First-principles data

At the evGW0@r2SCAN level, HgI in I4/mmm shows a theoretical smallest direct gap of 3.327 eV.

According to GW (G0W0@r2SCAN), Mg7Se5Te2 in R3m has a theoretical smallest direct gap of 3.182 eV.

According to HSE12s, C6H18Br2N2Pd in C2/m has a theoretical smallest direct gap of 3.818 eV.

According to DFT-LDA, CO2 in P42/mnm (at 3 GPa) has a theoretical smallest direct gap of 6.676 eV.

At the GW (G0W0@HSE06) level, Be2P3SbSn2 in C2 (on the lattice of Be2Sn2P3As) shows a theoretical smallest direct gap of 1.144 eV.

At the r2SCAN meta-GGA level, AgCdGaTe2Se in Cc (+3% biaxial strain in the (100) plane) shows a theoretical smallest direct gap of 0.457 eV.

At the HSE06 hybrid DFT level, O4SiZn2-V in Imma (+3% biaxial strain in the (001) plane) shows a theoretical smallest direct gap of 4.279 eV, an energy relative to the unstrained cell of 13.15 meV/atom and a mean in-plane stress, positive in tension of 6.629 GPa. Experiment gives unstrained O4SiZn2 (willemite, R-3) a band gap of 5.4 eV.

According to HSE06 hybrid DFT, ZnSnSSe in P63mc (+1% biaxial strain in the (0001) plane) has a theoretical smallest direct gap of 1.439 eV.

At the DFT (PBEsol) level, Cu2Se3Si in Cc (+4.5% biaxial strain in the (100) plane) shows a theoretical smallest direct gap of 0.209 eV.

According to LC-ωPBE, O3Sc2 in P63/mmc (on the lattice of Ga2O3) has a theoretical smallest direct gap of 10.80 eV, a shear modulus (Hill average) of 70.78 GPa, a Young's modulus (Hill average) of 199.8 GPa, an elastic constant C11 of 555.9 GPa, an elastic constant C12 of 476.4 GPa and an elastic constant C13 of 225.1 GPa. When O3Sc2 (Ia-3) is measured, the shear modulus is 90.5 GPa (on a polycrystal). When unstrained O3Sc2 (Ia-3) is measured, the band gap is 6.0 eV (approximate) and the Young's modulus is 225 GPa (ceramic).

At the DFT (PBEsol) level, GaInO6Sc2 in R3 (-0.75% uniaxial strain along [11-20]) shows a theoretical smallest direct gap of 3.251 eV.

According to HSEsol, CSe2 in P42/mnm (+0.75% shear strain between [110] and [001]) has a theoretical smallest direct gap of 3.213 eV.